Simulation summary

## tetragonal PrRhNiSnSb (P4/nmm, No. 129)
PBEsol+DMFT results
maximum long-time d-shell magnetic moment in the paramagnetic phase: 0.117 μB
largest instantaneous d-shell magnetic moment: 1.174 μB
mass enhancement m*/m: 1.124

## tetragonal ZnSn2Se3 (I4/mmm, No. 139)
HSE results
remark: doubtful: it includes the strain energy of another functional's geometry
formation energy per atom: -0.41 eV per atom

## orthorhombic W2Ag (Fmmm, No. 69)
r²SCAN results
DOS within ~0.2 eV of EF: 0.663 states/eV per atom
Fermi-surface average of vF: 5.336 10⁵ m/s

## HfZrCN (P4mm)
OFR2 results
volume per atom: 12.2 Å³ per atom

## cubic CaNiO3 (Pm-3m, No. 221)
GGA-PBEsol results
remark: doubtful
bulk modulus B0: 172 GPa

## triclinic ordered CuInS0.5Se1.5 (P1, No. 1)
PET-OMat-S+D3(BJ) (machine-learned potential) results
remark: without LO-TO splitting
highest-frequency Γ mode without LO–TO splitting: 298 cm^-1

## orthorhombic CaZn2O3 (Immm, No. 71), under 15 GPa
GGA-PBEsol results
calculated electronic band gap: 1.40 eV

## RuFeNi4 (Pmmm)
r²SCAN results
remark: doubtful: it includes the strain energy of another functional's geometry
formation energy per atom: 0.03 eV per atom

## Zr4Si4Te2SeS (Aem2)
MACE-MPA-0 (machine-learned potential) results
remark: doubtful: it relaxed to a cell whose proportions differ from the given one's by over 8%
bulk modulus B0: 70 GPa

## orthorhombic WMn2GaB4 (Pmmm, No. 47)
r²SCAN results
DOS within ~0.2 eV of EF: 0.422 states/eV per atom
spin polarization P close to the Fermi level: -41.23 %
maximum local spin moment: 2.175 μB

## triclinic C50H60N4S2 (P-1, No. 2), under 2 GPa
PET-OMat-S+D3(BJ) (machine-learned potential) results
volume per atom: 8.1 Å³ per atom
lab value: C50H60N4S2 (P-1) at ambient pressure: volume = 9.71 Å³/atom (293 K, diffraction)

## tetragonal MnCo4Al5 (P4/mmm, No. 123)
r²SCAN results
remark: doubtful
DOS within ~0.2 eV of EF: 0.336 states/eV per atom
spin polarization P close to the Fermi level: -14.11 %
maximum local spin moment: 2.422 μB